DFT results

* CsSnClI2 (No. 123), under 1 GPa: GGA-PBEsol volume 40.2 Å³/atom
* SiIn (I-4m2), at 2 GPa: PW91 volume 21.4 Å³/atom
* V2WCrN2 (No. 99): PET-OMat-S (machine-learned potential) volume 10.5 Å³/atom
* In2Ga2P3Sb (No. 38), (010) biaxial strain, ε = +2%: GGA-PBEsol volume 25.4 Å³/atom
* YSc3O6 (No. 146), +0.8% [0001] uniaxial strain: SevenNet-0+D3(BJ) (machine-learned potential) volume 12.8 Å³/atom
* NiCoCu2In2 (No. 187): PET-OMat-S (machine-learned potential) volume 14.6 Å³/atom
* Hf2V2Si3Ge (No. 6): GGA-PBE volume 15.7 Å³/atom
* dinickel germanide (No. 194): GGA-PBE volume 12.0 Å³/atom
* TiO2 (P3121): PET-OMat-S (machine-learned potential) volume 20.2 Å³/atom [lab value: TiO2 (P42/mnm): volume 10.41 Å³/atom (diffraction)]
* rock-salt lead(II) selenide, -1% [111] uniaxial strain: WC volume 28.2 Å³/atom [lab value: unstrained PbSe (Fm-3m): volume 28.71 Å³/atom (diffraction)]
* Pb2GaNbO6 (No. 123), (100) biaxial strain, ε = -0.5%: MACE-MPA-0 (machine-learned potential) volume 13.1 Å³/atom
* WMoS2Se2 (No. 160): PBE+D3(BJ) volume 18.5 Å³/atom
* L11 NiCu: GGA-PBE volume 11.3 Å³/atom
* Zr4AlN3 (P63/mmc): GGA-PBEsol volume 13.9 Å³/atom
* RuWO5 (I4mm), at 1.5 GPa: GGA-PBEsol volume 16.5 Å³/atom
* Cs2PdF6 (No. 225), -1% [111] uniaxial strain: PET-OMAD-S (machine-learned potential) volume 20.0 Å³/atom [lab value: unstrained Cs2PdF6 (Fm-3m): volume 20.25 Å³/atom (diffraction)]
* AuAg2In3 (No. 38), -2% [100] uniaxial strain: LDA volume 19.4 Å³/atom
* TiCr3Al2C2 (No. 156), +2% [11-20] uniaxial strain: GGA-PBEsol volume 11.5 Å³/atom
* Ba2CoMoO6 (Fm-3m): GGA-PBEsol volume 12.8 Å³/atom [lab value: volume 13.22 Å³/atom (diffraction)]
* Zr2CN (No. 6): PET-MAD-S 1.6 (machine-learned potential) volume 12.5 Å³/atom
* Cu2Co3Ni3 (No. 166): GGA-PBE volume 11.2 Å³/atom
* TaNbP2 (No. 44), 50% unlike-species pairs, Imm2 ordering: GGA-PBEsol volume 15.5 Å³/atom
* Ruddlesden-Popper strontium orthostannate (No. 139), (100) biaxial strain, ε = -2.4%: rigid-ion Morse (force field) volume 14.5 Å³/atom
* Sn2Ge2TeO (No. 99): r²SCAN volume 22.3 Å³/atom